Calculated properties

Task: estimate the DFT-r2SCAN result for a (10-10)-oriented rhombohedral Ba1 Ge2 Ni1 surface (R-3m, rhombohedral) (11.7 Å thin film).
Answer: density of states within about 0.2 eV of the Fermi level 0.409 states/eV per atom

Task: estimate the DFT-r2SCAN result for the (100) surface of RbK2PtO4 (I-4m2) (12.7 Å film).
Answer: work function 4.54 eV

Q: What does DFT-PBEsol give for a neutral zirconium antisite on the selenium site (4-fold site) in rhombohedral Sc1 Se8 Zr4 (R-3m, rhombohedral) (vs. pure elements, 26 atoms/cell)?
A: The formation energy is 3.24 eV.

Task: estimate the DFT-r2SCAN result for chlorine replacing oxygen (site 1 of 2) in rhombohedral Ac1 Bi1 Cd2 O6 (R3, rhombohedral) (substituted fraction x = 1/18).
Answer: lattice constant a 5.884 Å, lattice constant c 15.73 Å, mean distance from the doped site to its 4 nearest neighbours 2.810 Å and change in volume per atom 4.481 %

Task: estimate the DFT-PBEsol result for the (010) surface of K2N2F (C2/m) (3.8 Å film).
Answer: density of states within about 0.2 eV of the Fermi level 0.954 states/eV per atom

Q: What does DFT-HSE06 give for a (110)-oriented cubic Au1 Mg1 Sb1 surface (F-43m, cubic) (13.7 Å thin film)?
A: The work function is 3.93 eV.

Q: What does r2SCAN+rVV10 give for nickel replacing iridium in tetragonal Co1 Ir1 Pt1 (I4mm, tetragonal) (substituted fraction x = 1/18) (remark: doubtful)?
A: The net spin moment of the cell is 0.516 μB.

Q: What does DFT (LDA) give for a thin (010)-oriented layer of Cd1 Mg5 S6 (≈11-Å-thick layer, film plane {110} in the underlying cubic frame, outermost S exchanged for Se)?
A: The ionization potential is 4.77 eV.

Task: estimate the DFT-HSE06 result for phosphorus replacing copper in spinel GeCu2O4 (substituted fraction x = 1/8) (remark: doubtful: the moment doesn't fit the electron count, so bands are partly filled on this k-mesh).
Answer: calculated gap between filled and empty levels 0.000 eV, net spin moment of the cell 0.501 μB and largest spin moment on one atom 0.778 μB

Q: What does WC give for a neutral sodium antisite on the potassium site (next to 4 As, 4 K and 3 Na) in trigonal ordered Rb0.5K1.5NaAs (P3m1, trigonal) (vs. pure elements, 32 atoms/cell) (remark: doubtful: it includes the strain energy of another functional's geometry)?
A: The formation energy is 0.09 eV.

Q: What does DFT-r2SCAN give for a neutral barium vacancy in cubic Ba2 Cr1 Nb1 O6 (Fm-3m, cubic) (periodic cell with 40 atoms) (remark: not the ground state)?
A: The net spin moment of the cell is 10 μB and the largest spin moment on one atom is 2.236 μB.

Q: What does MS-PBEl give for a two-dimensional structure of monoclinic zirconium trisulfide (ZrS3) (P21/m, monoclinic) (1L)?
A: The electron affinity is 4.63 eV.

Q: What does DFT (LDA) give for a neutral titanium vacancy (next to 8 Al, 1 Ta and 3 Ti) in orthorhombic Al6 Ta1 Ti5 (Cmmm, orthorhombic) (periodic cell with 36 atoms)?
A: The density of states within about 0.4 eV of the Fermi level is 0.845 states/eV per atom.

Task: estimate the DFT-HSE06 result for a neutral gallium vacancy in monoclinic Ca2 Cu4 Ga2 La1 (C2/m, monoclinic) (periodic cell with 27 atoms).
Answer: density of states within about 0.4 eV of the Fermi level 0.461 states/eV per atom

Task: estimate the MACE-MPA-0 (machine-learned potential) result for a neutral scandium vacancy (13-fold site) in monoclinic Ge6 Pd4 Sc5 (C2/m, monoclinic) (vs. pure elements, 30 atoms/cell).
Answer: formation energy 2.85 eV

Q: What does r2SCAN+D3(BJ) give for a neutral sulfur vacancy (site 2 of 8) in monoclinic ordered ZrW0.5Mo0.5S4 (Pm, monoclinic) (periodic cell with 24 atoms)?
A: The mean outward shift of the defect site's first shell of neighbours is 0.181 Å and the largest shift of a host atom is 0.426 Å.

Task: estimate the DFT (LDA) result for a (110)-oriented tetragonal Ca3 Se4 Sn1 surface (P4/mmm, tetragonal) (11.8 Å thin film).
Answer: calculated band gap 1.53 eV

Task: estimate the HSE12 result for the (11-20) surface of LiO (P-6m2) (7.8 Å film).
Answer: calculated smallest direct gap 4.275 eV
When bulk LiO (P63/mmc) is measured, the optical gap is 3.0 eV (powder, 295 K, UV/Vis diffuse reflectance).

Task: estimate the DFT-HSE06 result for iron replacing platinum in monoclinic Cs1 F6 H1 Pt1 (C2, monoclinic) (substituted fraction x = 1/4).
Answer: calculated gap between filled and empty levels 1.517 eV, net spin moment of the cell 4 μB and largest spin moment on one atom 3.273 μB

Task: estimate the DFT-r2SCAN result for the (010) facet of orthorhombic zinc diphosphide (ZnP2) (Pna21, orthorhombic) (7.6 Å thin film) (remark: doubtful).
Answer: work function 5.20 eV

Q: What does DFT-r2SCAN give for tetragonal Nb6 Rh1 W1 (I4/mmm, tetragonal)?
A: The volume is 17.2 Å³/atom.

Task: estimate the r2SCAN+rVV10 result for Pb substituting for V in TaVO5 (Pnma) (1 in 4).
Answer: calculated gap between filled and empty levels 1.104 eV

Task: estimate the PET-MAD-S 1.6 (machine-learned potential) result for a (11-20)-oriented trigonal Au3 Bi3 In4 surface (P3m1, trigonal) (4.4 Å thin film).
Answer: surface energy 0.41 J/m2

Task: estimate the DFT-HSE06 result for monoclinic zirconium disulfide (ZrS2) (P21/m, monoclinic).
Answer: calculated smallest direct gap 2.104 eV